Task: estimate the PET-MAD-S 1.6+D3(BJ) (machine-learned potential) result for cubic perovskite BaZrO3 (+1% uniaxial strain along [001]).
Answer: atomic volume 15 Å3/atom
In the lab, unstrained BaZrO3 (Pm-3m) shows a volume of 14.73 Å³/atom (diffraction).

Task: estimate the HSE06 result for Y3IrAg2 (P-3m1).
Answer: atomic volume 22 Å3/atom

Task: estimate the PET-OMAD-S (machine-learned potential) result for Ta4Ru3Al (P4/mmm).
Answer: atomic volume 16 Å3/atom

Q: What does r2SCAN give for ordered CoSi1.5Ge0.5 (Pn-3m)?
A: The atomic volume is 13 Å3/atom.